Calculated properties

With DFT (r2SCAN), we obtain for trigonal CdSn$_{2}$SeTe$_{2}$ [P3m1] (remark: doubtful) an electronic density of states near the Fermi level (within about 0.2 eV) of 0.039 states/eV per atom. With DFT (r2SCAN), we obtain for L12 Pt3Zn [Pm-3m] an electronic density of states near the Fermi level (within about 0.2 eV) of 0.816 states/eV per atom and an avg. Fermi velocity v$_{F}$ of 4.708 10⁵ m/s. With LAK, we obtain for ZrPt3Si3Ge [Pm] (+1% biaxial strain in the (001) plane) an electronic density of states near the Fermi level (within about 0.2 eV) of 0.379 states/eV per atom. With DFT (PBE), we obtain for rhombohedral Bi$_{2}$CoGeO$_{6}$ [R3] (-0.75% biaxial strain in the (0001) plane) an electronic density of states near the Fermi level (within about 0.2 eV) of 0.601 states/eV per atom, a spin polarization near E$_{F}$ of -99.99 % and a maximum spin magnetic moment on a single atom of 2.484 Bohr magnetons. Calculations on trigonal Pb$_{3}$GeSn$_{2}$ [P3m1] with DFT (PBE) yield an electronic density of states near the Fermi level (within about 0.2 eV) of 0.222 states/eV per atom. Calculations on trigonal Sn$_{2}$CuCo [P$\bar{3}$m1] with MS2 yield an electronic density of states near the Fermi level (within about 0.2 eV) of 0.564 states/eV per atom and an avg. Fermi velocity v$_{F}$ of 6.147 10⁵ m/s. Calculations on NaTiO2 [R-3m] with DFT (PBEsol) yield an electronic density of states near the Fermi level (within about 0.2 eV) of 0.626 states/eV per atom, an avg. Fermi velocity v$_{F}$ of 1.953 10⁵ m/s, a spin polarization near E$_{F}$ of 48.69 % and a maximum spin magnetic moment on a single atom of 0.450 Bohr magnetons. Calculations on cubic FeV [Pm$\bar{3}$m] (-0.5% biaxial strain in the (001) plane) with revPBE yield an electronic density of states near the Fermi level (within about 0.2 eV) of 1.185 states/eV per atom, an avg. Fermi velocity v$_{F}$ of 3.021 10⁵ m/s, a spin polarization near E$_{F}$ of 57.99 %, a maximum spin magnetic moment on a single atom of 1.342 Bohr magnetons, an elastic strain energy of 0.564 meV/atom and an average in-plane stress (tensile positive) of -1.155 GPa. When unstrained FeV (Pm-3m) is measured, the ordered moment is 0.91 μB (for Fe, ordered alloy, average Fe moment). Calculations on rhombohedral Zn$_{3}$Pt$_{3}$Ge$_{2}$ [R3m] with DFT (PBEsol) yield an electronic density of states near the Fermi level (within about 0.2 eV) of 0.389 states/eV per atom. Calculations on trigonal Ni$_{2}$Co$_{4}$FeMn [P3m1] (+2% biaxial strain in the (0001) plane) with DFT (LDA) yield an electronic density of states near the Fermi level (within about 0.2 eV) of 1.270 states/eV per atom, a spin polarization near E$_{F}$ of -23.68 % and a maximum spin magnetic moment on a single atom of 2.133 Bohr magnetons. With DFT (LDA), we obtain for monoclinic Sn$_{2}$NiPd [P2$_{1}$/m] an electronic density of states near the Fermi level (within about 0.2 eV) of 0.356 states/eV per atom. Calculations on rhombohedral PtFe [R$\bar{3}$m] with DFT (LDA) yield an electronic density of states near the Fermi level (within about 0.2 eV) of 0.817 states/eV per atom, an avg. Fermi velocity v$_{F}$ of 4.285 10⁵ m/s, a spin polarization near E$_{F}$ of -38.41 % and a maximum spin magnetic moment on a single atom of 2.778 Bohr magnetons. When PtFe (chemically ordered) is measured, the ordered moment is 2.8 μB (for Fe, neutron diffraction). With DFT (PBEsol), we obtain for L12 Co$_{3}$Ta (+1.5% biaxial strain in the (111) plane) an electronic density of states near the Fermi level (within about 0.2 eV) of 1.038 states/eV per atom, an avg. Fermi velocity v$_{F}$ of 2.429 10⁵ m/s and an average in-plane stress (tensile positive) of 8.153 GPa. Calculations on monoclinic AgW$_{3}$ [P2/m] with DFT (LDA) yield an electronic density of states near the Fermi level (within about 0.2 eV) of 0.659 states/eV per atom. Calculations on monoclinic IrOsS$_{4}$ [P2/m] (at 1.5 GPa) with DFT (LDA) yield an electronic density of states near the Fermi level (within about 0.2 eV) of 0.885 states/eV per atom. Calculations on SrIn2Al2 [Imm2] with DFT (PBEsol) yield an electronic density of states near the Fermi level (within about 0.2 eV) of 0.251 states/eV per atom. With DFT (LDA), we obtain for Ba2TiMoS6 [P-3m1] an electronic density of states near the Fermi level (within about 0.2 eV) of 0.467 states/eV per atom. Calculations on T′-Sm$_{2}$CuO$_{4}$ (at the lattice parameters of Pr$_{2}$CuO$_{4}$) with DFT (PBEsol) yield an electronic density of states near the Fermi level (within about 0.2 eV) of 1.659 states/eV per atom, a spin polarization near E$_{F}$ of 95.02 % and a maximum spin magnetic moment on a single atom of 4.973 Bohr magnetons. As measured, unstrained Sm2CuO4 (layered cuprate, I4/mmm) has an ordered moment of 0.37 μB (for Sm). Calculations on hexagonal PbZr$_{2}$O$_{3}$ [P$\bar{6}$m2] with PW91 yield an electronic density of states near the Fermi level (within about 0.2 eV) of 0.639 states/eV per atom. Calculations on InNbCSn [P3m1] (at 0.5 GPa) with optB86b-vdW yield an electronic density of states near the Fermi level (within about 0.2 eV) of 0.473 states/eV per atom and an avg. Fermi velocity v$_{F}$ of 3.573 10⁵ m/s. With DFT (r2SCAN), we obtain for hexagonal InNbErC [P6$_{3}$mc] an electronic density of states near the Fermi level (within about 0.2 eV) of 0.363 states/eV per atom, a spin polarization near E$_{F}$ of -6.75 % and a maximum spin magnetic moment on a single atom of 2.962 Bohr magnetons. With DFT (PBEsol), we obtain for monoclinic Ga$_{2}$Al$_{3}$N$_{3}$As$_{2}$ [Cm] an electronic density of states near the Fermi level (within about 0.2 eV) of 0.176 states/eV per atom. With DFT (r2SCAN), we obtain for tetragonal Ni$_{2}$Pt$_{2}$GeSi$_{3}$ [P4mm] (+1% biaxial strain in the (001) plane) an electronic density of states near the Fermi level (within about 0.2 eV) of 0.257 states/eV per atom. Calculations on cubic Ti [Im$\bar{3}$m] with DFT (r2SCAN) yield an electronic density of states near the Fermi level (within about 0.2 eV) of 2.219 states/eV per atom and an avg. Fermi velocity v$_{F}$ of 3.019 10⁵ m/s.